First-principles data

[LAK] orthorhombic RbY(TeO₃)₂ [Pnma, orthorhombic]: energy of formation = -2.1 eV per atom
[r²SCAN+D4] hexagonal V₂GeC [P6₃/mmc, hexagonal]: volume = 12 Å³ per atom
[vdW-DF2] orthorhombic Sr(OH)₂ (strontium hydroxide) [Pnma, orthorhombic]: volume = 13 Å³ per atom
[HSE06+D3] α-As2Te3 [C2/m]: calculated least direct gap = 0.77 eV [measured: band gap = 1.0 eV (298 K)]
[G₀W₀@HSE06] trigonal SrBi₂O₆ [P3̄1m, trigonal], based on the r2SCAN crystal structure: calculated band gap = 3.6 eV [measured: optical gap = 1.93 eV (diffuse reflectance)]
[r²SCAN0] cubic Fe₂VSn [Fm3̄m, cubic]: net moment = 0.9 μB per atom
[vdW-DF3-opt2] InVO4 [Cmcm]: volume = 14 Å³ per atom [measured: volume = 13.53 Å³/atom (diffraction)]
[AM05] alpha-SnO [P4/nmm]: volume = 18 Å³ per atom [measured: volume = 17.48 Å³/atom (diffraction)]